tetragonal Ag<sub>3</sub>Ta<sub>2</sub> (space group I4/mmm) | DFT-PBEsol | volume 16.8 Å3/atom
trigonal SnHfS<sub>2</sub>Se<sub>2</sub> (space group P-3m1) | HSE06+D3 | volume 24.6 Å3/atom
Nb3W2 (space group I4/mmm) | PET-MAD-S 1.6 (machine-learned potential) | volume 17.3 Å3/atom
cubic TiZr<sub>3</sub>O<sub>8</sub> (space group P-43m), pressure: 2.5 GPa | DFT-r2SCAN | volume 10.8 Å3/atom
monoclinic GaIn<sub>7</sub>As<sub>4</sub>P<sub>4</sub> (space group Pm) | PET-OMat-S (machine-learned potential) | volume 27.3 Å3/atom
MgZrO3 (space group P4mm) | MACE-MPA-0 (machine-learned potential) | volume 14.9 Å3/atom
monoclinic SnPbLi<sub>2</sub>S<sub>2</sub>Se<sub>2</sub> (space group P2), biaxially strained by -1.5% in the (001) plane | DFT-PBEsol | volume 22.8 Å3/atom
monoclinic GaCs<sub>6</sub>BAs<sub>4</sub> (space group C2) | DFT-HSE06 | volume 43.2 Å3/atom
trigonal Al<sub>4</sub>Ga<sub>2</sub>Sb<sub>3</sub>As<sub>3</sub> (space group P3m1) | r²SCANh | volume 25.7 Å3/atom
triclinic C<sub>6</sub>H<sub>12</sub>S<sub>2</sub> (space group P-1) | PET-MAD-S 1.6+D3(BJ) (machine-learned potential) | volume 10.1 Å3/atom
orthorhombic GaCdTiMg (space group Pmmm) | DFT-PBEsol | volume 17.4 Å3/atom
D019 Ti3In (space group P63/mmc), +1% biaxial strain in the (0001) plane | PET-OMat-S (machine-learned potential) | volume 18.4 Å3/atom
Sc4C3 (space group I-43d) | DFT-PBEsol | volume 13.0 Å3/atom
monoclinic Al<sub>2</sub>In<sub>3</sub>As<sub>2</sub>Sb<sub>3</sub> (space group Cm) | DFT-PBEsol | volume 29.7 Å3/atom
monoclinic C<sub>13</sub>H<sub>10</sub>N<sub>4</sub>Se<sub>5</sub> (space group C2) | rVV10 (remark: doubtful: the cells may differ in a second way, such as a distortion that only some of them made, so their differences needn't come from the stated change) | volume 12.6 Å3/atom
C6H6AlIO2 (space group P-1) | r²SCAN+D3(BJ) (remark: doubtful: the cell isn't fully relaxed) | volume 12.1 Å3/atom
Nb2AlC MAX phase (space group P63/mmc), +3.6% uniaxial strain along [11-20] | DFT-PBEsol | volume 14.5 Å3/atom
trigonal Pt<sub>2</sub>TeSe<sub>6</sub> (space group P-31m) | optB88-vdW (remark: doubtful: it relaxed to a cell whose proportions differ from the given one's by over 8%) | volume 24.1 Å3/atom
monoclinic Pd<sub>3</sub>Si<sub>4</sub> (space group C2/m), biaxially strained by +2% in the (001) plane | DFT-PBEsol | volume 15.8 Å3/atom
tetragonal Cu<sub>2</sub>Ag<sub>2</sub>O<sub>3</sub> (space group I4<sub>1</sub>/amd), pressure: 9 GPa | DFT-PBEsol (remark: doubtful) | volume 12.2 Å3/atom [measured: Cu2Ag2O3 (I41/amd) at ambient pressure: volume = 13.22 Å³/atom (diffraction)]
cubic PtCo<sub>4</sub>Nb (space group F-43m) | DFT-PBEsol | volume 12.1 Å3/atom
triclinic PdCo<sub>3</sub>Fe (space group P-1), ε_[010] = +1%, uniaxial | DFT-PBEsol | volume 11.6 Å3/atom
MnP-type MoAs, ε_[010] = +1.5%, uniaxial | DFT-r2SCAN | volume 16.4 Å3/atom
V5MnFe4 (space group P4/mmm) | PET-OMat-S (machine-learned potential) | volume 11.9 Å3/atom